{"compound": "Mg3Mo2Al18", "space_group": "Fd-3m", "method": "DFT-r2SCAN", "remark": "metallic, and in good metals electrons carry most of the heat", "bulk over shear modulus": 1.54, "longitudinal sound speed [km/s]": 7.54, "transverse sound speed [km/s]": 4.45, "mean sound speed [km/s]": 4.93, "Debye temperature [K]": 573, "minimum lattice thermal conductivity [W/(m K)]": 1.4}
{"compound": "Sr3Ir2In3", "space_group": "Cmcm", "method": "DFT-r2SCAN", "remark": "metallic, and in good metals electrons carry most of the heat", "bulk over shear modulus": 2.83, "longitudinal sound speed [km/s]": 3.18, "transverse sound speed [km/s]": 1.56, "mean sound speed [km/s]": 1.75, "Debye temperature [K]": 173, "minimum lattice thermal conductivity [W/(m K)]": 0.39}
{"compound": "SrZrGe2O7", "space_group": "C2", "method": "DFT-r2SCAN", "bulk over shear modulus": 2.29, "longitudinal sound speed [km/s]": 6.32, "transverse sound speed [km/s]": 3.32, "mean sound speed [km/s]": 3.71, "Debye temperature [K]": 459, "minimum lattice thermal conductivity [W/(m K)]": 1.2}
{"compound": "C7H7CuINO", "space_group": "P212121, No. 19", "method": "r2SCAN+rVV10", "bulk over shear modulus": 2.15, "longitudinal sound speed [km/s]": 2.86, "transverse sound speed [km/s]": 1.53, "mean sound speed [km/s]": 1.71, "Debye temperature [K]": 225, "minimum lattice thermal conductivity [W/(m K)]": 0.64}
{"compound": "magnesium gallium chromium oxide (MgGaCrO4)", "space_group": "P4122, No. 91", "method": "r2SCAN+U", "bulk over shear modulus": 2.27, "longitudinal sound speed [km/s]": 7.85, "transverse sound speed [km/s]": 4.14, "mean sound speed [km/s]": 4.63, "Debye temperature [K]": 631, "minimum lattice thermal conductivity [W/(m K)]": 1.9}
{"compound": "silver aluminium diselenide (AgAlSe2)", "space_group": "P-4m2, No. 115", "method": "r2SCAN+rVV10", "bulk over shear modulus": 3.76, "longitudinal sound speed [km/s]": 4.11, "transverse sound speed [km/s]": 1.82, "mean sound speed [km/s]": 2.06, "Debye temperature [K]": 212, "minimum lattice thermal conductivity [W/(m K)]": 0.52}
{"compound": "calcium nickel germanide (Ca4Ni4Ge3)", "space_group": "Cmcm, No. 63", "method": "DFT-r2SCAN", "remark": "metallic, and in good metals electrons carry most of the heat", "bulk over shear modulus": 2.23, "longitudinal sound speed [km/s]": 4.97, "transverse sound speed [km/s]": 2.64, "mean sound speed [km/s]": 2.95, "Debye temperature [K]": 327, "minimum lattice thermal conductivity [W/(m K)]": 0.79}
{"compound": "yttrium ruthenium platinum silicide (YRuPtSi2)", "space_group": "I-4m2, No. 119", "method": "DFT-r2SCAN", "remark": "metallic, and in good metals electrons carry most of the heat", "bulk over shear modulus": 1.67, "longitudinal sound speed [km/s]": 5.89, "transverse sound speed [km/s]": 3.40, "mean sound speed [km/s]": 3.77, "Debye temperature [K]": 441, "minimum lattice thermal conductivity [W/(m K)]": 1.1}
{"compound": "copper gold fluoride (Cu2AuF8)", "space_group": "P-1, No. 2", "method": "r2SCAN+rVV10", "bulk over shear modulus": 3.11, "longitudinal sound speed [km/s]": 3.28, "transverse sound speed [km/s]": 1.55, "mean sound speed [km/s]": 1.75, "Debye temperature [K]": 223, "minimum lattice thermal conductivity [W/(m K)]": 0.65}
{"compound": "magnesium palladium indium germanide (Mg3PdIn3Ge2)", "space_group": "P-62m, No. 189", "method": "DFT-r2SCAN", "remark": "metallic, and in good metals electrons carry most of the heat", "bulk over shear modulus": 2.70, "longitudinal sound speed [km/s]": 4.09, "transverse sound speed [km/s]": 2.04, "mean sound speed [km/s]": 2.28, "Debye temperature [K]": 248, "minimum lattice thermal conductivity [W/(m K)]": 0.61}
{"compound": "CsMg4Mn6O15", "space_group": "Im-3m", "method": "r2SCAN+U", "remark": "metallic, and in good metals electrons carry most of the heat", "bulk over shear modulus": 1.57, "longitudinal sound speed [km/s]": 7.21, "transverse sound speed [km/s]": 4.24, "mean sound speed [km/s]": 4.70, "Debye temperature [K]": 627, "minimum lattice thermal conductivity [W/(m K)]": 1.8}
{"compound": "LaNiIn intermetallic", "space_group": "P-62m, No. 189", "method": "DFT-r2SCAN", "remark": "metallic, and in good metals electrons carry most of the heat", "bulk over shear modulus": 3.00, "longitudinal sound speed [km/s]": 3.79, "transverse sound speed [km/s]": 1.82, "mean sound speed [km/s]": 2.05, "Debye temperature [K]": 216, "minimum lattice thermal conductivity [W/(m K)]": 0.52}
{"compound": "MgZnAl intermetallic", "space_group": "Pnma, No. 62", "method": "DFT-r2SCAN", "remark": "metallic, and in good metals electrons carry most of the heat", "bulk over shear modulus": 1.97, "longitudinal sound speed [km/s]": 5.58, "transverse sound speed [km/s]": 3.07, "mean sound speed [km/s]": 3.42, "Debye temperature [K]": 392, "minimum lattice thermal conductivity [W/(m K)]": 0.96}
{"compound": "rubidium lithium vanadium chloride (Rb2LiVCl6)", "space_group": "C2/m, No. 12", "method": "r2SCAN+U", "bulk over shear modulus": 2.17, "longitudinal sound speed [km/s]": 3.51, "transverse sound speed [km/s]": 1.87, "mean sound speed [km/s]": 2.09, "Debye temperature [K]": 213, "minimum lattice thermal conductivity [W/(m K)]": 0.47}
{"compound": "MnGeBr4", "space_group": "C2/m, No. 12", "method": "r2SCAN+U+rVV10", "bulk over shear modulus": 1.92, "longitudinal sound speed [km/s]": 2.82, "transverse sound speed [km/s]": 1.57, "mean sound speed [km/s]": 1.75, "Debye temperature [K]": 171, "minimum lattice thermal conductivity [W/(m K)]": 0.36}
{"compound": "magnesium monoxide (MgO)", "space_group": "P63/mmc, No. 194", "method": "DFT-r2SCAN", "bulk over shear modulus": 1.59, "longitudinal sound speed [km/s]": 9.21, "transverse sound speed [km/s]": 5.39, "mean sound speed [km/s]": 5.98, "Debye temperature [K]": 845, "minimum lattice thermal conductivity [W/(m K)]": 2.5, "measured": "MgO (Fm-3m): longitudinal speed of sound 9.65 km/s (295 K, Voigt-Reuss-Hill average of measured elastic constants), Debye temperature 940 K (from elastic constants, low-temperature limit); MgO (rock salt, Fm-3m): transverse speed of sound 6.039 km/s (293 K, Hill average of single-crystal constants, resonance)"}